With RPBE, we obtain for the (10-10) surface plane of WC-type tantalum mononitride a non-dissociative N2 adsorption energy with the RPBE functional of -1.73 eV.
Calculations on Ba7Hf4KO24Ta4 [#215] with r²SCAN yield a crystal density of 8.36 g/cc, an E_compound − E_competing phases of 21 meV per atom, an atomisation energy per atom of 6.88 eV/atom and a D(EF) of 0.20 per eV per atom.
With r2SCAN+rVV10, we obtain for Sr2Bi2O5 [Pnma] a ΔHf of -2.18 eV/atom.
With r²SCAN, we obtain for Ti2MnAl intermetallic [#51] a ΔHf of -0.29 eV/atom.
Calculations on Mg2Sn5Se12 (magnesium tin selenide) [#10] with HSE06 yield a calculated smallest valence-to-conduction band separation at the same k-point of 1.18 eV.
Calculations on the (01-12) surface plane of Zr2Cd3 intermetallic [#166] with PBEsol yield a surface energy of 1.11 J/m2.
With r²SCAN, we obtain for the (001) surface plane of Se4SiY5 [#87] (remark: on (001), nearest to Si and Y) a DFT-r2SCAN reaction barrier for H2 dissociation from the adsorbed molecular precursor of 0.63 eV, a r2SCAN activation energy for H2 dissociation from the gas phase of 0.42 eV, a final-state energy for H2 dissociation onto adjacent sites (r2SCAN) of 0.19 eV and an energy of the H2 dissociation transition state with the r2SCAN functional of 0.42 eV.
With r²SCAN, we obtain for Os2IrP6 (osmium iridium phosphide) [#58] a bulk modulus B of 211 GPa.
Calculations on NaBa2Y3Ag3Te9 [Cmcm] with r²SCAN yield a bulk modulus B of 33 GPa.
With HSE06+D3, we obtain for SSeSn [#160] a calculated bandgap of 1.26 eV. Experiment gives SSeSn (alloy, P-3m1) a band gap of 1.59 eV (nanostructure, diffuse reflectance).
Calculations on Mn6Sc2O9 [P-31m] with r²SCAN yield a largest atomic magnetic moment of 4.08 Bohr magnetons, a μ_0M_s of 0.00 T and an energy of the lowest non-ferromagnetic order relative to the ferromagnetic state of -84 meV per magnetic atom.
Calculations on the (112) surface plane of Al4CCsScSe4Te2 [#119] with r²SCAN yield a surface energy of 0.47 J/m2.
With r²SCAN, we obtain for Cu3Ge [Pm-3m] a crystal density of 8.82 g/cc, an atomisation energy per atom of 3.86 eV/atom and a D(EF) of 0.296 per eV per atom.
Calculations on K2BaHgTe2 (potassium barium mercury telluride) [#164] with r2SCAN+rVV10 yield a ΔHf of -1.26 eV/atom.
With r2SCAN+U, we obtain for Bi2Mg8O11 (bismuth magnesium oxide) [#5] a net magnetization of 0.00 μ_B/atom.
With r²SCAN, we obtain for ScMoN2 (scandium molybdenum nitride) [#194] a calculated bandgap of 0.00 eV.
With r2SCAN+rVV10, we obtain for the (120) surface plane of orthorhombic cesium lead tribromide a surface energy of 0.27 J/m2.
With r2SCAN+rVV10, we obtain for (CH4)(S8) [#44] a crystal density of 1.70 g/cc, an E_compound − E_competing phases of 22 meV per atom and an atomisation energy per atom of 3.28 eV/atom.
With HSE06, we obtain for zinc dichloride [#164] a calculated smallest valence-to-conduction band separation at the same k-point of 5.98 eV.
With r2SCAN+U+rVV10, we obtain for BaNi3Co2O10 (barium nickel cobalt oxide) [#63] a bulk modulus B of 92 GPa.
With r²SCAN, we obtain for the (010) surface plane of gamma-H3NiZr (no spin) a surface energy of 1.27 J/m2.
Calculations on MgZrBr3 (magnesium zirconium bromide) [#12] with r²SCAN yield a volume per atom of 29.0 A^3/atom.
With r²SCAN, we obtain for the (310) surface of Na2MoO4 [Fd-3m] a surface energy of 0.58 J/m2.
With r²SCAN, we obtain for CsZn4As3 (cesium zinc arsenide) [#123] a ΔHf of -0.40 eV/atom.